First-principles data

When zinc-blende AlAs in F-43m is calculated with hybrid DFT (HSE06), the frequency of the highest optical mode at Γ calculated with the HSE06 hybrid functional, neglecting LO–TO splitting is 361 1/cm, the integrated molar absorption coefficient of the strongest IR line at the HSE06 level is 694 km/mol per formula unit, the volume-normalised total infrared band strength at the HSE06 level is 15.12 km/mol per Å³, the relative contribution of the most intense peak to the total infrared intensity at the HSE06 level is 100 % and the ν (strongest IR line, HSE06) is 361 1/cm. Experimentally, AlAs (F-43m) has a highest zone-centre phonon of 363 cm⁻¹ (zinc blende, Raman).
When Li2Ba3Zr(PO4)4 in P-3 is calculated with hybrid DFT (HSE06), the frequency of the highest optical mode at Γ calculated with the HSE06 hybrid functional, neglecting LO–TO splitting is 1210 1/cm, the integrated molar absorption coefficient of the strongest IR line at the HSE06 level is 6331 km/mol per formula unit, the volume-normalised total infrared band strength at the HSE06 level is 53.19 km/mol per Å³, the relative contribution of the most intense peak to the total infrared intensity at the HSE06 level is 32 % and the ν (strongest IR line, HSE06) is 989 1/cm.
When BiSiTe3 in R-3 is calculated with HSE06+D3, the frequency of the highest optical mode at Γ calculated with the HSE06 hybrid functional, neglecting LO–TO splitting is 518 1/cm, the relative contribution of the most intense peak to the total infrared intensity at the HSE06 level is 43 %, the integrated molar absorption coefficient of the strongest IR line at the HSE06 level is 622 km/mol per formula unit and the volume-normalised total infrared band strength at the HSE06 level is 9.41 km/mol per Å³.
When Cu3VO4 in Pmn2_1 is calculated with hybrid DFT (HSE06), the frequency of the highest optical mode at Γ calculated with the HSE06 hybrid functional, neglecting LO–TO splitting is 825 1/cm, the integrated molar absorption coefficient of the strongest IR line at the HSE06 level is 1364 km/mol per formula unit, the volume-normalised total infrared band strength at the HSE06 level is 54.02 km/mol per Å³, the relative contribution of the most intense peak to the total infrared intensity at the HSE06 level is 27 % and the ν (strongest IR line, HSE06) is 712 1/cm.
When MgS2 in Pa-3 is calculated with hybrid DFT (HSE06), the frequency of the highest optical mode at Γ calculated with the HSE06 hybrid functional, neglecting LO–TO splitting is 521 1/cm, the integrated molar absorption coefficient of the strongest IR line at the HSE06 level is 464 km/mol per formula unit, the volume-normalised total infrared band strength at the HSE06 level is 15.68 km/mol per Å³, the relative contribution of the most intense peak to the total infrared intensity at the HSE06 level is 52 % and the ν (strongest IR line, HSE06) is 288 1/cm.
When Sr4Sn3O10 in I4/mmm is calculated with hybrid DFT (HSE06), the frequency of the highest optical mode at Γ calculated with the HSE06 hybrid functional, neglecting LO–TO splitting is 766 1/cm, the integrated molar absorption coefficient of the strongest IR line at the HSE06 level is 2923 km/mol per formula unit, the volume-normalised total infrared band strength at the HSE06 level is 52.22 km/mol per Å³, the relative contribution of the most intense peak to the total infrared intensity at the HSE06 level is 24 % and the ν (strongest IR line, HSE06) is 251 1/cm.
We ran hybrid DFT (HSE06) on BaSrMgIrO6 in F-43m and found that its frequency of the highest optical mode at Γ calculated with the HSE06 hybrid functional, neglecting LO–TO splitting is 803 1/cm, its integrated molar absorption coefficient of the strongest IR line at the HSE06 level is 3960 km/mol per formula unit, its volume-normalised total infrared band strength at the HSE06 level is 76.54 km/mol per Å³ and its relative contribution of the most intense peak to the total infrared intensity at the HSE06 level is 41 %.
We ran hybrid DFT (HSE06) on Sr6SnO8 in Fm-3m and found that its frequency of the highest optical mode at Γ calculated with the HSE06 hybrid functional, neglecting LO–TO splitting is 519 1/cm, its integrated molar absorption coefficient of the strongest IR line at the HSE06 level is 3951 km/mol per formula unit, its volume-normalised total infrared band strength at the HSE06 level is 34.58 km/mol per Å³, its relative contribution of the most intense peak to the total infrared intensity at the HSE06 level is 44 % and its ν (strongest IR line, HSE06) is 274 1/cm.
When AlTeI in Pnma is calculated with HSE06+D3, the frequency of the highest optical mode at Γ calculated with the HSE06 hybrid functional, neglecting LO–TO splitting is 431 1/cm, the relative contribution of the most intense peak to the total infrared intensity at the HSE06 level is 41 %, the integrated molar absorption coefficient of the strongest IR line at the HSE06 level is 266 km/mol per formula unit and the volume-normalised total infrared band strength at the HSE06 level is 6.34 km/mol per Å³.
We ran hybrid DFT (HSE06) on Li2CuVO4 in Pmn2_1 and found that its frequency of the highest optical mode at Γ calculated with the HSE06 hybrid functional, neglecting LO–TO splitting is 832 1/cm, its integrated molar absorption coefficient of the strongest IR line at the HSE06 level is 1433 km/mol per formula unit, its volume-normalised total infrared band strength at the HSE06 level is 58.62 km/mol per Å³, its relative contribution of the most intense peak to the total infrared intensity at the HSE06 level is 28 % and its ν (strongest IR line, HSE06) is 772 1/cm.
When Cd2ZnO3 in Cmc2_1 is calculated with HSE06+D3, the frequency of the highest optical mode at Γ calculated with the HSE06 hybrid functional, neglecting LO–TO splitting is 549 1/cm, the relative contribution of the most intense peak to the total infrared intensity at the HSE06 level is 31 %, the integrated molar absorption coefficient of the strongest IR line at the HSE06 level is 978 km/mol per formula unit and the volume-normalised total infrared band strength at the HSE06 level is 37.19 km/mol per Å³.